Crystal; Symmetry; Case; experiment; Method; Remark; Result
vanadium disulfide (VS₂); -; two-dimensional (2D) nanosheet, 180°-twisted bilayer, S-on-S stacking; -; PBEsol; -; "average DOS within approximately ±0.2 eV of the Fermi level 0.709 states/eV per atom; near-EF spin polarization -14.94 %; maximum atom-resolved spin moment 0.487 μB"
BiLiTe₂; I4₁/amd, no. 141; -; -; AM05; -; formation energy -0.5 eV per atom
RuTiSr₂O₆; P4/mmm, no. 123; -; -; PBE; -; formation energy -2.5 eV per atom
InTe; -; sheet, two layers, parallel, Te over In; -; PBE+D3; -; ionization potential 5.0 eV
InGaScN₃; Pm, no. 6; superlattice, 1/1 stacking; -; PBE; -; CBM effective mass 0.20 m₀
YRbF₄; R3̄m, no. 166; -; -; PBE; -; computed band-gap energy 7.2 eV
gallium(II) sulfide (GaS); -; two-dimensional (2D) nanosheet; -; vdW-DF-cx; -; computed direct gap Eg,dir 2.651 eV
AlBSb₂; P4̄m2, no. 115; -; -; r2SCAN+D3(BJ); doubtful: it includes the strain energy of another functional's geometry; formation energy 0.2 eV per atom
GaSe; -; sheet, two layers, turned 180°, Se over a hollow; -; LDA (VWN); -; computed direct gap Eg,dir 1.423 eV
ZnMgSi₂S₆; P1, no. 1; superlattice, 2/2 stacking; -; PBEsol; -; atomic volume 21 Å^3/atom
tungsten diselenide (WSe₂); -; two-dimensional (2D) nanosheet; -; PBE+D3(BJ); -; EA 3.4 eV
PtSnSe₄; C2/m, no. 12; -; -; rev-vdW-DF2; -; formation energy -0.4 eV per atom
Ge2SbScSe5; -; sheet, two layers, turned 180°, Se over a deeper Se; -; LDA; -; bilayer E_bind per unit area 0.191 J/m2
InGaS2; -; sheet; -; rVV10; -; computed direct gap Eg,dir 2.038 eV
BiPd₂Co₂SbAs₂; Pmm2, no. 25; superlattice, 1/1 stacking; -; r2SCAN; -; "ρ 9.623 g cm⁻³; mean nearest-neighbour distance 2.523 angstrom; unit-cell parameter a 3.802 angstrom; b 5.472 angstrom; unit-cell parameter c 6.729 angstrom; mean Sb–neighbor distance (6 nearest neighbors) 2.631 angstrom"
Ti₂Hf₂CN; P2, no. 3; superlattice, 2/2 stacking; -; PBEsol; -; "mean Ti–neighbor distance (3 nearest neighbors) 2.106 angstrom; mean Hf–neighbor distance (3 nearest neighbors) 2.213 angstrom"
fcc lithium; -; -; volume 21.35 Å³/atom (diffraction); r2SCAN; -; atomic volume 21 Å^3/atom
Cu₂AgCo; I4/mmm, no. 139; -; -; PBEsol; not the ground state; "ρ 9.748 g cm⁻³; mean nearest-neighbour distance 2.584 angstrom; unit-cell parameter a 3.754 angstrom; unit-cell parameter c 7.105 angstrom; mean Co–neighbor distance (12 nearest neighbors) 2.608 angstrom"
NiMnSeTe; P3m1, no. 156; -; -; SevenNet-l3i5 (machine-learned potential); doubtful: it relaxed to a cell whose proportions differ from the given one's by over 8%; formation energy -0.1 eV per atom
MoVS4; P-6m2; -; -; r2SCAN; -; "average DOS within approximately ±0.4 eV of the Fermi level 0.149 states/eV per atom; near-EF spin polarization -35.15 %; maximum atom-resolved spin moment 0.955 μB"
Sc₂SeTe₂; -; two-dimensional (2D) nanosheet; -; HSE03; doubtful; ionization potential 5.6 eV
MoTiGe₂; P6̄m2, no. 187; -; -; r2SCAN; -; formation energy -0.2 eV per atom
platinum diselenide (PtSe₂); -; two-dimensional (2D) nanosheet, two monolayers in the same orientation, selenium above platinum; -; PBE+D3(BJ); -; ionization potential 5.1 eV
TiLi₄S₄; I4̄2m, no. 121; -; -; PBE+rVV10L; -; formation energy -1.4 eV per atom